First-principles data

Formula & Space group & Case & Theory & Remark & Result & lab value \\
\hline
C40 TaGe$_2$ & - & (0001) slab, film 4.5 angstroms in thickness & r²SCAN & - & mean distance to the nearest neighbour 2.619 Å; distance between the film's outermost nuclei 2.526 Å; shortest distance between two atoms 2.619 Å & - \\
Fe3Sn & P63/mmc & Pt substituting for Fe, 1 in 18 & GGA-PBEsol & - & lattice constant a 5.380 Å; lattice constant c 4.288 Å; mean distance from the doped site to its 12 nearest neighbours 2.698 Å; change in volume per atom 1.819 % & - \\
Mg$_2$Cd$_3$Te$_5$ & No. 119 & - & r²SCAN & - & volume 35 Å³/atom & - \\
CaCuAl & No. 62 & (100) slab, film 7.0 angstroms in thickness & GGA-PBEsol & - & surface energy 1.1 J/m2 & - \\
MoTe$_2$ & No. 186 & atomically thin sheet, 2L & r2SCAN+rVV10 & - & electron affinity 3.9 eV & MoTe2 (P63/mmc): electron affinity = 4.14 eV (film, 5.6 nm, UPS valence edge combined with the Tauc gap) \\
TaFeGe & No. 186 & Mo substituting for Ta, on 1 of 12 sublattice sites & r²SCAN & - & density of states within about 0.4 eV of the Fermi level 0.466 states/eV per atom; spin polarisation near the Fermi level -33.82 %; net spin moment of the cell 18.61 μB; largest spin moment on one atom 1.931 μB & - \\
L12 TaRh$_3$ & No. 221 & (111) slab, film 6.7 angstroms in thickness & r²SCAN & - & work function 5.0 eV & - \\
kesterite-type CZGS & - & Ti-on-Zn substitution (TiZn), substitution level 1/4 & PBEsol+DMFT & - & largest lasting moment of a d shell in the paramagnet 1.815 μB; largest instantaneous moment of a d shell 2.106 μB & - \\
Ca$_3$Zn$_8$In$_3$ & No. 12 & Ga substituting for In (8-fold site), on 1 of 6 sublattice sites & PET-MAD-S 1.6 (machine-learned potential) & - & substitution energy 0.0 eV & - \\
FrLiPo & P4/nmm & - & PET-MAD-S 1.6 (machine-learned potential) & without LO-TO splitting & highest zone-center phonon 292 cm-1 & - \\
LaSnO & No. 129 & (100) slab, film 6.1 angstroms in thickness & r²SCAN & - & density of states within about 0.2 eV of the Fermi level 0.173 states/eV per atom & - \\
VRh$_3$Ga$_2$ & No. 123 & (110) slab, film 8.0 angstroms in thickness & HSE12s & - & work function 4.7 eV & - \\
Zr$_2$PdAu$_3$ & No. 99 & Ni substituting for Pd, on 1 of 4 sublattice sites & r2SCAN-L & doubtful: it includes the strain energy of another functional's geometry & substitution energy 0.8 eV & - \\
β-TaNO & P21/c & (100) surface, 14.7 Å film & TASK & - & ionization potential 6.9 eV & - \\
CsRb3Li2Sb2 & Pm & - & r²SCAN & - & volume 41 Å³/atom & - \\
SrTiO$_3$ & No. 148 & - & GGA-PBEsol & - & volume 13 Å³/atom & SrTiO3 (Pm-3m): volume = 11.91 Å³/atom (diffraction) \\
Ti$_2$VSe$_6$ & No. 12 & - & rVV10 & - & formation energy -0.9 eV/atom & - \\
Ba$_2$SrS$_3$ & - & thin (100)-oriented layer, ≈11-Å-thick layer, film plane {110} in the underlying cubic frame, outermost Ba exchanged for Ca & HSE & - & ionization potential 4.9 eV & - \\
anticotunnite Li$_2$O & - & Fe substituting for Li (3-fold site), on 1 of 16 sublattice sites & DSH & doubtful & theoretical widest gap near the Fermi level 4.245 eV & undoped Li2O (Fm-3m): band gap = 8.0 eV (single crystal) \\
Zr2Hf2S6TeSe & Cm & - & rev-vdW-DF2 & - & formation energy -1.6 eV/atom & - \\
MnRu$_3$ & No. 59 & (001) slab, film 9.2 angstroms in thickness & GGA-PBEsol & - & surface energy 3.2 J/m2 & - \\
LiZrMn$_2$Se$_6$ & No. 164 & neutral vacancy on the Se sublattice (next to 3 Zr), 30 atoms per supercell & r2SCAN+rVV10 & - & density of states within about 0.4 eV of the Fermi level 0.448 states/eV per atom; spin polarisation near the Fermi level 62.97 %; largest spin moment on one atom 3.810 μB & - \\
TiTa$_3$Mo$_4$ & No. 123 & Zr substituting for Ta (site 2 of 3), on 1 of 12 sublattice sites & r²SCAN & - & substitution energy 0.8 eV & - \\
La$_3$YSb$_4$ & No. 65 & - & r²SCAN & - & lattice constant a 9.155 Å; lattice constant b 12.95 Å; lattice constant c 4.583 Å; density 6.069 g/cm³; mean distance to the nearest neighbour 3.210 Å; mean distance from Sb to its 6 nearest neighbours 3.239 Å & - \\